Computed values

Task: estimate the PBE result for In₇GaAs₈ in Pmm2, orthorhombic (remark: doubtful: it includes the strain energy of another functional's geometry).
Answer: enthalpy of formation -0.25 eV per atom

Task: estimate the PBE result for WMoSe₂Te₂ in P3m1, trigonal (remark: doubtful: it includes the strain energy of another functional's geometry).
Answer: enthalpy of formation -0.29 eV per atom

Task: estimate the PET-MAD-S 1.6 (machine-learned potential) result for PbSi₅C₆ in P3m1, trigonal.
Answer: enthalpy of formation 0.12 eV per atom

Task: estimate the vdW-DF-cx result for Hf2TiSe6 in P-3m1.
Answer: enthalpy of formation -1.32 eV per atom

Task: estimate the SevenNet-0 (machine-learned potential) result for Ca₂TiSnO₆ in P4/mmm, tetragonal.
Answer: enthalpy of formation -2.61 eV per atom

Q: What does MACE-MPA-0 (machine-learned potential) give for MgSn₃O₄ in P4mm, tetragonal (remark: doubtful: it includes the strain energy of another functional's geometry)?
A: The enthalpy of formation is -1.66 eV per atom.

Task: estimate the vdW-DF-cx result for TaNb₃Si₃Ge in Pm, monoclinic (remark: doubtful: the cells may differ in a second way, such as a distortion that only some of them made, so their differences needn't come from the stated change).
Answer: enthalpy of formation -0.35 eV per atom

Q: What does vdW-DF-cx give for CaCu5-type SrCu₅ in P6/mmm, hexagonal (remark: doubtful: it includes the strain energy of another functional's geometry)?
A: The enthalpy of formation is -0.06 eV per atom.

Task: estimate the PBEsol result for TiHfC₂ in P6₃mc, hexagonal.
Answer: enthalpy of formation -0.41 eV per atom

Q: What does BLYP give for osbornite (TiN)?
A: The enthalpy of formation is -1.68 eV per atom.
Experiment gives it a formation enthalpy of -338.1 kJ/mol (298 K).

Task: estimate the TPSS result for MgSiSb2O8 in Amm2 (remark: doubtful: it includes the strain energy of another functional's geometry).
Answer: enthalpy of formation -1.61 eV per atom

Q: What does PBE give for Sr₂Ni₆Au₃ in R3̄c, rhombohedral?
A: The enthalpy of formation is 0.02 eV per atom.

Task: estimate the PBEsol result for Ti₃N₂P₂ in P2₁/m, monoclinic.
Answer: enthalpy of formation -1.02 eV per atom

Q: What does rSCAN give for Pd₃TeSe₅ in P31m, trigonal (remark: doubtful: it includes the strain energy of another functional's geometry)?
A: The enthalpy of formation is -0.30 eV per atom.

Task: estimate the PET-OMat-S (machine-learned potential) result for Ga₄As₃Sb in Amm2, orthorhombic.
Answer: enthalpy of formation -0.26 eV per atom

Task: estimate the r2SCAN result for NaLaSn₂O₆ in I4̄2m, tetragonal (remark: doubtful: it includes the strain energy of another functional's geometry).
Answer: enthalpy of formation -2.37 eV per atom